Benchmark for C15 CaPd2

### Lattice constant a
| source | value | notes |
|---|---|---|
| lab | 7.665 Å | C15 Cu2Mg type |
| PBEsol | 7.607 Å | calculated |
| PBE | 7.741 Å | calculated |
| r²SCAN | 7.68 Å | calculated |

### Melting point
| source | value | notes |
|---|---|---|
| lab | 1573 K | - |
| r²SCAN | 1506 K | calculated |